DFT results

When Ni₁₆Ca₆Ge₇ in Fm3̄m is calculated with r2SCAN, the volume is 14.5 Å^3/atom.
We ran r2SCAN on Mn15ReN16 in Im-3m and found that its volume is 9.3 Å^3/atom.
When Ga₂In₁₂MnMgLiAs₁₆ in Fmm2 is calculated with r²SCAN+rVV10, the volume is 26.4 Å^3/atom.
We ran r²SCAN+rVV10 on BCN in Pm and found that its volume is 8.7 Å^3/atom.
We ran r²SCAN+U on Sm9Fe8Ge12O48 in P1 and found that its volume is 12.6 Å^3/atom.
We ran r2SCAN on Mg₅Pb₅Ag₈Li₂S₂₀ in I4̄ and found that its volume is 24.3 Å^3/atom.
When Hg₂Ba₉Se₉ in I4/mmm is calculated with r²SCAN+rVV10, the volume is 34.9 Å^3/atom.
We ran r²SCAN+rVV10 on BiPd in Pmma (non-spin-polarized) and found that its volume is 22.4 Å^3/atom. As measured, BiPd (P63/mmc) has a volume of 22.04 Å³/atom (diffraction).
We ran r2SCAN on AuBa₄KS₄ in I4/mmm and found that its volume is 33.5 Å^3/atom.
We ran r²SCAN+rVV10 on SnSi₂S₅ in P4₁2₁2 and found that its volume is 23.3 Å^3/atom.
When silicon(IV) oxide in Ibam is calculated with r2SCAN, the volume is 12.9 Å^3/atom. When SiO2 (P3221) is measured, the volume is 12.55 Å³/atom (diffraction).
When TiZn₃Ge₂O₉ in P3̄ is calculated with r²SCAN+rVV10, the volume is 10.0 Å^3/atom.
We ran r2SCAN on ThPd₃S₄ in Pm3̄n and found that its volume is 19.1 Å^3/atom.
When Mo₂GeB₂ in P4/mbm is calculated with r2SCAN, the volume is 11.0 Å^3/atom.
We ran r²SCAN+rVV10 on silver chromium diselenide in R3m and found that its volume is 20.8 Å^3/atom. As measured, it has a volume of 20.66 Å³/atom (4 K, diffraction).
When GaZnAgTe₃ in Cm is calculated with r²SCAN+rVV10, the volume is 29.5 Å^3/atom.
When GeSi₄C₅ in P2₁ is calculated with r²SCAN+rVV10, the volume is 10.6 Å^3/atom.
When inverse spinel cadmium thioindate in Imma is calculated with r²SCANh, the volume is 23.1 Å^3/atom. When CdIn2S4 (Fd-3m) is measured, the volume is 22.48 Å³/atom (diffraction).
We ran r2SCAN on OsC₂O₂I₂ in Pbca and found that its volume is 26.5 Å^3/atom.
When Cd₂GeTeSe₃ in P1 is calculated with r²SCAN+rVV10, the volume is 28.1 Å^3/atom.
We ran r2SCAN on ZnIr in P6̄m2 (non-spin-polarized) and found that its volume is 13.8 Å^3/atom.
When Al₆MgSiAs₈ in Pmn2₁ is calculated with r2SCAN, the volume is 23.0 Å^3/atom.
When YPtSbO6 in P-31c is calculated with r2SCAN, the volume is 12.8 Å^3/atom.
When Ti₃Mg₄N₄ in P3̄m1 is calculated with r2SCAN, the volume is 12.7 Å^3/atom.
We ran r²SCAN+rVV10 on MoIn₃₀YSe₄₀S₈ in P1 and found that its volume is 25.1 Å^3/atom.
When NbHf₂Ba₃KO₁₀ in Amm2 is calculated with r2SCAN, the volume is 15.2 Å^3/atom.
We ran r2SCAN on Zr₃SiC in Cmcm and found that its volume is 17.3 Å^3/atom.
We ran r2SCAN on Fe₅Ti₄Sb₄ in P4̄3m and found that its volume is 16.6 Å^3/atom.
We ran r²SCAN+rVV10 on Ba11Sb4Te5 in Cc and found that its volume is 42.4 Å^3/atom.
When GaBe₂CuTe₄ in I4̄2m is calculated with HSE06+D3, the volume is 23.7 Å^3/atom.
When ZnNi₂Li₃As₃ in Amm2 is calculated with r²SCAN+rVV10, the volume is 14.3 Å^3/atom.
We ran r²SCAN+rVV10 on Ca2Ag2Bi2Ge2(OH)2S7 in P21/m and found that its volume is 18.8 Å^3/atom.